First-principles data

At the DFT-LDA level, a sheet of epsilon-InSe (1L) shows a conduction band minimum below the vacuum level of 4.73 eV. As measured, InSe (layered, R3m) has an electron affinity of 4.45 eV (few layers). According to r²SCAN, W2MoN3 [Cm, #8] has a DOS within ~0.4 eV of EF of 0.511 states/eV per atom. At the DFT-LDA level, TaMoN2 [P-3m1] shows a cell parameter a of 2.849 Å and a cell length c of 5.694 Å. At the HSE06@PBE level, a (111) film of Na2S (about 11 Å thick) shows an ionization energy of 4.79 eV. According to GGA-PBEsol, a neutral Ti-site vacancy (site 1 of 2) in HfZr2Ti2N5 [Cm, #8] (30-atom simulation cell) has a DOS within ~0.4 eV of EF of 0.276 states/eV per atom. At the r²SCAN level, a neutral N-site vacancy (3-fold site) in NaSi2N3 [Cm, #8] (36-atom simulation cell) shows a net spin magnetic moment per cell of 1 Bohr magnetons and a maximum local spin moment of 0.168 Bohr magnetons. According to GGA-PBEsol, W2HfSnS8 [C2/m] has a DOS within ~0.4 eV of EF of 0.399 states/eV per atom. According to optB88-vdW, WMoSe4 [P-6m2, #187] (at a (0001) biaxial strain of +0.75%) has a theoretical largest Eg near the Fermi energy of 0.765 eV and a theoretical E_LUMO − E_HOMO of 0.765 eV. As measured, Mo0.5W0.5Se2 (monolayer, P63/mmc) has an optical gap of 1.57 eV (monolayer, 300 K, photoluminescence). According to BLYP, the (010) surface of HfTiSi4 [Amm2] (7.2 Å film) (remark: doubtful: it includes the strain energy of another functional's geometry) has a surface energy γ of 1.39 J/m^2. At the MACE-MPA-0 (machine-learned potential) level, Cd incorporated on the Au sublattice in AuInTe2 [R3m, #160] (1 of 7 replaced) shows an energy of substitution of -0.27 eV. At the PET-MAD-S 1.6 (machine-learned potential) level, the (100) surface of Sc3In2N5 [C2/m] (18.6 Å film) shows a surface energy γ of 3.07 J/m^2. According to GGA-PBEsol, a (001) film of WGeSi (~12 Å thick ({110} of the parent tetragonal lattice), outermost Ge replaced by Hf) has a DOS within ~0.2 eV of EF of 0.933 states/eV per atom.